Calculated properties

Q: What does r2SCAN give for cristobalite-type BPO4 (biaxially strained by +0.5% in the (001) plane) (remark: doubtful)?
A: The reciprocal of the direction-averaged inverse hole effective mass is 3.646 m0.

Q: What does MACE-MPA-0 (machine-learned potential) give for MoTiN2 (P-6m2, No. 187)?
A: The atomic volume is 9.8 Å³/atom.

Q: What does GW (G0W0@PBEsol) give for InAlPAs (P3m1, No. 156)?
A: The calculated lowest direct band-gap energy E_dir is 1.900 eV.

Q: What does PBEsol give for BaSrNBr (P2/m, No. 10)?
A: The G_VRH is 23.27 GPa, the polycrystalline Young's modulus (Hill) is 59.72 GPa, the highest phonon frequency at q = 0 for the cell used in the calculation is 386.0 cm-1, the excess enthalpy over a mechanical mixture of R-3m Sr2NBr and R-3m Ba2NBr is 26.36 meV/atom, the VRH Poisson's ratio is 0.283 and the polycrystalline longitudinal sound velocity is 3.907 km s⁻¹.

Q: What does PET-OMAD-S+D3(BJ) (machine-learned potential) give for CaC2-I (under an applied pressure of 5 GPa)?
A: The atomic volume is 13.9 Å³/atom.
Experiment gives CaC2 (P-1) at ambient pressure a volume of 16.32 Å³/atom (diffraction).

Q: What does PBEsol give for alpha-Ta2C (P-3m1) (+2% uniaxial strain along [0001])?
A: The lattice constant a is 3.082 Å, the lattice parameter c is 5.019 Å, the density is 15.04 g cm⁻³, the average nearest-neighbour interatomic distance is 2.183 Å, the distance from tantalum to the closest atom in its first coordination shell is 2.183 Å and the first-shell Ta bond distance (max.) is 2.183 Å.
When unstrained Ta2C (P-3m1) is measured, a = 3.097, c = 4.94 Å and the density is 15 g/cm³.

Task: estimate the LDA result for chalcopyrite AgGaTe2.
Answer: atomic volume 29.0 Å³/atom
In experiments on it, the volume is 29.51 Å³/atom (diffraction).

Q: What does PBE give for Ta3Mo (P4/mmm, No. 123)?
A: The N(E) within ~0.2 eV of E_F is 1.149 states/eV per atom and the average v_F is 5.266 10⁵ m/s.

Task: estimate the PET-OMAD-S (machine-learned potential) result for AlBP2 (P-4m2).
Answer: G_VRH 60.67 GPa, polycrystalline Young's modulus (Hill) 154.0 GPa, elastic stiffness constant C11 193.1 GPa, elastic stiffness constant C12 44.92 GPa, elastic stiffness constant C13 79.10 GPa and elastic stiffness constant C33 216.8 GPa

Task: estimate the MACE-MPA-0 (machine-learned potential) result for HfRuN (P3m1, No. 156).
Answer: frequency of the lowest Γ-point optical mode (negative values denote imaginary frequencies) 62.84 cm-1

Task: estimate the r2SCAN result for hexagonal diamond Si (uniaxially strained by +0.5% along [11-20]).
Answer: calculated band gap 0.54 eV
In experiments on unstrained Si (4-layer polytype, P63/mmc), the band gap is 1.2 eV (optical transmission).

Q: What does PBEsol give for TaIr2Al (P4/mmm, No. 123)?
A: The incompressibility is 273 GPa.

Q: What does PBEsol on HSE06 bands+SOC give for MgZnSe2 (R-3m, No. 166)?
A: The hole mobility within the (001) plane at room temperature is 16.73 cm2/V·s, the hole mobility along the c axis at room temperature is 6.551 cm2/V·s, the average hole drift mobility in the plane of strain at room temperature is 16.73 cm2/V·s and the hole mobility perpendicular to the strained plane at room temperature is 6.551 cm2/V·s.

Task: estimate the PBEsol result for TaHfC2 (P-3m1, No. 164) (lattice fixed to that of TaNbC2).
Answer: intrinsic resistivity at 300 K 26.8 micro-ohm cm

Task: estimate the EAM (force field) result for WTa2 (P-3m1, No. 164).
Answer: atomic volume 17.2 Å³/atom

Q: What does PBEsol give for CaPt5 (P6/mmm, No. 191) (remark: without LO-TO splitting)?
A: The highest phonon wavenumber at q = 0 (without LO–TO splitting) is 237 cm-1.

Q: What does HSE06 give for LiAlSi (F-43m)?
A: The calculated band gap is 0.51 eV.

Task: estimate the PBE result for CdS (P63mc).
Answer: calculated band gap 1.07 eV
In experiments on CdS (zincblende, F-43m), the band gap is 2.4 eV (300 K, direct).

Task: estimate the PBE result for hexagonal Na3Sb.
Answer: electron band mass 0.06 m0

Task: estimate the PBEsol result for HfGeN2 (R3m, No. 160).
Answer: calculated band gap 0.36 eV

Task: estimate the r2SCAN result for RuCu (P-6m2).
Answer: N(E) within ~0.2 eV of E_F 1.192 states/eV per atom, average v_F 3.778 10⁵ m/s, free-carrier plasma energy averaged over all directions 7.327 eV, unscreened plasma energy in the basal plane 7.996 eV, Drude ħω_p (c-axis component) 5.758 eV and ρ_0λ averaged over transport directions 4.752 10⁻¹⁶ Ω m²

Task: estimate the PBE result for fluorite-type TiH2.
Answer: formation energy -0.49 eV atom⁻¹
When it is measured, the formation enthalpy is -144 kJ/mol (cubic, 298 K).

Task: estimate the PBEsol result for Cs2NaYBr6 (Fm-3m) (on the lattice of Cs2NaYCl6).
Answer: electron band mass 0.81 m0

Q: What does r2SCAN give for TaTiNbN3 (I4mm, No. 107)?
A: The atomic volume is 10.3 Å³/atom.